{"compound": "Fe4MnV", "space_group": "P6_3mc", "method": "PBEsol", "remark": "doubtful", "mean density of states in a window of roughly ±0.4 eV centred on EF [states/eV per atom]": 1.361, "spin polarisation of the electronic states near the Fermi level [%]": -6.86, "largest atomic spin magnetic moment [μ_B]": 2.943}
{"compound": "Mn4Ni3MgO12", "space_group": "Im-3", "method": "r2SCAN", "largest atomic spin magnetic moment [μ_B]": 2.770}
{"compound": "VSiC2", "space_group": "Pm", "method": "PBEsol", "formation energy [eV atom⁻¹]": -0.1}
{"compound": "Ni4Fe3Mn3", "space_group": "P4/mmm", "system": "uniaxially strained by +1.2% along [110]", "method": "MEAM (force field)", "V/N [Å^3/atom]": 12}
{"compound": "wurtzite cadmium selenide", "system": "relaxed from Cmc2_1", "experiment": "volume 28.05 Å³/atom (diffraction)", "method": "SCAN", "V/N [Å^3/atom]": 29}
{"compound": "GaIn2P2Sb", "space_group": "P3m1", "method": "SevenNet-l3i5 (machine-learned potential)", "formation energy [eV atom⁻¹]": -0.2}
{"compound": "ordered In0.25Ga0.25Al0.5Sb", "space_group": "Cm", "method": "SCAN", "harmonic average of the effective mass of holes over crystal directions [m0]": 0.105}
{"compound": "hexagonal close-packed elemental silver", "experiment": "volume 17.81 Å³/atom (diffraction)", "method": "PET-OMat-S (machine-learned potential)", "V/N [Å^3/atom]": 18}
{"compound": "Cu3Ni4Co3", "space_group": "P3m1", "system": "(0001) plane strained biaxially by +2%", "method": "AM05", "calculated E_gap [eV]": 0.0}
{"compound": "YLaZnO4", "space_group": "I4mm", "method": "LDA", "harmonic average of the effective mass of holes over crystal directions [m0]": 0.686}
{"compound": "gold monoiodide", "space_group": "P4_2/ncm", "system": "(001) plane strained biaxially by +3%", "experiment": "unstrained AuI (P42/ncm): volume 32.48 Å³/atom (diffraction)", "method": "PET-OMat-S+D3(BJ) (machine-learned potential)", "V/N [Å^3/atom]": 32}
{"compound": "tantala", "space_group": "C2/m", "system": "starting from the C2 structure", "experiment": "Ta2O5 (phase not stated): band gap 3.9 eV", "method": "HSE06@PBE", "calculated E_gap [eV]": 5.0}